Calculated properties

Calculations on rhombohedral Al3 Co1 Ni2 Ru2 (R3m) with HSEsol (remark: doubtful: the run may have ended in a false, metastable or unconverged electronic or spin state) yield an average DOS within approximately ±0.2 eV of the Fermi level of 0.370 states/eV per atom, an electron spin polarization in an energy window around EF of -57.57 % and a largest local magnetic moment (spin contribution) of 2.303 Bohr magnetons.
With SevenNet-l3i5 (machine-learned potential), we obtain for trigonal Bi2 C1 N2 O2 (P-3m1) a ΔEf of -0.5 eV/atom.
When Ag2S (α, acanthite, P21/c) is measured, the hole mass is 1.096 m_e (polycrystal). Calculations on orthorhombic silver sulfide (Ag2S) (Cmcm) with TASK (remark: doubtful) yield a hole effective mass (harmonic mean over directions) of 1.068 mₑ.
Experimentally, unstrained Au2 Ga1 Mg1 (P63/mmc) has a volume of 17.91 Å³/atom (297 K, diffraction). With r2SCAN meta-GGA, we obtain for cubic Au2 Ga1 Mg1 (Fm-3m) ((001) in-plane biaxial strain of +1.6%) a volume of 17 Å³/atom.
Calculations on trigonal Mg2 Se3 Te1 Zn2 (P3m1) (at the lattice parameters of Cd2Zn2Se3Te) with DFT (PBEsol) yield a Hill shear modulus of 18.45 GPa, a Hill-averaged Young's modulus of 48.62 GPa, a C11 of 69.48 GPa, a C12 of 32.02 GPa and a C13 of 27.16 GPa.
With DFT-LDA, we obtain for monoclinic Ge2 Se1 Te1 (Cm) (remark: doubtful: the gap is so narrow that the bands may be inverted) an electron effective mass of 0.15 mₑ.
With HSE06 hybrid DFT, we obtain for monoclinic Ta1 W5 (C2/m) an incompressibility of 308 GPa.
With r2SCAN meta-GGA, we obtain for hexagonal Hg1 Pb1 Y1 (P63mc) a volume of 27 Å³/atom.
With DFT (PBEsol), we obtain for rhombohedral C2 N3 Ti4 V1 (R3m) a reflectance at 589 nm of 43.05 %, a n at 589 nm of 2.146, a k at 589 nm of 2.275, a n at 193 nm of 2.069 and a k at 193 nm of 2.174.
With PET-OMat-S (machine-learned potential), we obtain for tetragonal La5 S8 Zn1 (I-4) (remark: without LO-TO splitting) a highest optical phonon frequency at Γ of 281 cm^-1.
Calculations on hexagonal La3 Mg3 Pd1 Pt2 (P-62m) with rVV10 (remark: doubtful: it includes the strain energy of another functional's geometry) yield a ΔEf of -0.8 eV/atom.
Calculations on gamma-nitrogen (N) with DFT-LDA (remark: doubtful) yield a hole effective mass (harmonic mean over directions) of 5.100 mₑ.
Calculations on Cu6InSn (P-6m2) with HSE06 hybrid DFT yield a ΔEf of -0.1 eV/atom.
Calculations on orthorhombic Hf2 Nb4 Sc1 Zr1 (Cmm2) (Cmm2-type order, 67% pairs of dissimilar atoms) with PET-OMAD-S (machine-learned potential) yield an energy relative to the Cmm2 ordering with 0% unlike pairs of 0.065 meV atom⁻¹.
With GW (G₀W₀@LDA), we obtain for cubic cesium lead bromide (+1% [110] uniaxial strain) a calculated minimum vertical band gap of 2.627 eV.
Calculations on trigonal Cl6 Ir1 K1 Mg1 (P312) with DFT (PBEsol) yield a C13 of 13.11 GPa, a C33 of 21.13 GPa, a C44 of 7.86 GPa, a median optical transition energy of 8.656 eV, a VRH Poisson's ratio of 0.299 and a polycrystalline longitudinal sound velocity of 3.167 km s⁻¹.
With EAM (force field), we obtain for tetragonal Co4 Mo1 Ti5 (P4/mmm) (remark: without LO-TO splitting) a highest optical phonon frequency at Γ of 268 cm^-1.
Calculations on tetragonal Cd2 S2 Sn1 Te1 (I4/mmm) with r2SCAN meta-GGA yield a volume of 25 Å³/atom.
Calculations on Cs3H2F (Cmmm) with r2SCAN meta-GGA yield a volume of 30 Å³/atom.
With PBEsol+DMFT, we obtain for rhombohedral cupric oxide (CuO) (R3m) a largest paramagnetic-state d-shell local moment at long times of 0.937 Bohr magnetons and a maximum short-time (τ = 0) d-shell moment of 0.973 Bohr magnetons.
With BEEF-vdW, we obtain for trigonal Hf3 S5 Te1 (P3m1) an average DOS within approximately ±0.2 eV of the Fermi level of 0.214 states/eV per atom.
Calculations on rhombohedral Al1 Au2 Ga1 O4 (R-3m) (at the lattice parameters of Ag2AlGaO4) with HSE06 hybrid DFT yield a calculated minimum vertical band gap of 2.617 eV, a Hill shear modulus of 71.77 GPa, a Hill-averaged Young's modulus of 190.8 GPa, a C11 of 300.8 GPa, a C12 of 107.0 GPa and a C13 of 101.7 GPa.
With AM05, we obtain for orthorhombic Ga1 In1 N4 Sn1 Zn1 (Aem2) (Cm-type order, 100% pairs of dissimilar atoms) (remark: doubtful: it includes the strain energy of another functional's geometry) a ΔEf of -0.2 eV/atom.
With r2SCAN meta-GGA, we obtain for tetragonal B2 Mn3 (P4/mbm) (P = 6 GPa) a net magnetic moment μ of 1.0 μB/atom.